Computed values

Q: What does DFT-LDA give for B2 iron rhodium?
A: The largest spin moment on one atom is 3.043 μB.
Experimentally, it has an ordered moment of 3.3 μB (for Fe, neutron diffraction).